trigonal ZrSiGe<sub>2</sub> (space group No. 156)
functional: MACE-MPA-0 (machine-learned potential)
average volume per atom: 24.2 Å³/atom

orthorhombic MgCu<sub>3</sub>O<sub>4</sub> (space group No. 38)
functional: rev-vdW-DF2
average volume per atom: 11.6 Å³/atom

rhombohedral CdHgS<sub>2</sub> (space group No. 160)
functional: revPBE+D3
average volume per atom: 25.5 Å³/atom

rhombohedral Ti<sub>3</sub>NbN<sub>4</sub> (space group No. 166), (0001) in-plane biaxial strain of +3%
functional: PET-OMat-S (machine-learned potential)
average volume per atom: 10.3 Å³/atom

hexagonal germanium(IV) oxide, +1.5% [1-100] uniaxial strain
functional: DFT (PBE)
average volume per atom: 14.6 Å³/atom
lab value: unstrained GeO2 (P3121): volume = 13.54 Å³/atom (298 K, diffraction)

GeSiO4 (space group Cmmm), +1% biaxial strain in the (001) plane
functional: DFT (PBEsol)
average volume per atom: 8.8 Å³/atom

tetragonal NbRh (space group No. 123)
functional: DFT (PBE)
average volume per atom: 15.9 Å³/atom
lab value: volume = 15.38 Å³/atom (diffraction)

Rb2WCl6 (space group Fm-3m), at 0.5 GPa
functional: DFT (r2SCAN)
average volume per atom: 26.6 Å³/atom
lab value: Rb2WCl6 (Fm-3m) at ambient pressure: volume = 27.42 Å³/atom (293 K, diffraction)

trigonal BaCd<sub>2</sub>P<sub>2</sub> (space group No. 164), (0001) in-plane biaxial strain of -2.4%
functional: CHGNet 0.3.0 (machine-learned potential)
average volume per atom: 25.9 Å³/atom

orthorhombic Sr<sub>2</sub>ZrTiO<sub>6</sub> (space group No. 25), P = 2 GPa
functional: DFT (PBEsol)
average volume per atom: 13.0 Å³/atom

VSn2S6 (space group P-3m1), -2% biaxial strain in the (0001) plane
functional: PBE+D3(BJ)
average volume per atom: 20.1 Å³/atom

cinnabar mercury(II) telluride (space group No. 152), P = 2 GPa
functional: MACE-MPA-0 (machine-learned potential)
average volume per atom: 31.0 Å³/atom
lab value: HgTe (F-43m) at ambient pressure: volume = 33.85 Å³/atom (diffraction)

cubic CaMgRb<sub>2</sub>F<sub>6</sub> (space group No. 225), -0.5% [001] uniaxial strain
functional: PET-OMat-S (machine-learned potential)
average volume per atom: 16.0 Å³/atom

trigonal Hf<sub>3</sub>ZrNb<sub>2</sub>N<sub>6</sub> (space group No. 156), (0001) in-plane biaxial strain of -3%
functional: PET-MAD-S 1.6 (machine-learned potential)
average volume per atom: 11.2 Å³/atom

monoclinic Ga<sub>2</sub>Al<sub>2</sub>PAs<sub>3</sub> (space group No. 8)
functional: GFN1-xTB (tight binding)
average volume per atom: 22.5 Å³/atom

half-Heusler TiPtSn (space group No. 216)
functional: DFT (PBEsol)
average volume per atom: 19.4 Å³/atom
lab value: volume = 19.48 Å³/atom (diffraction)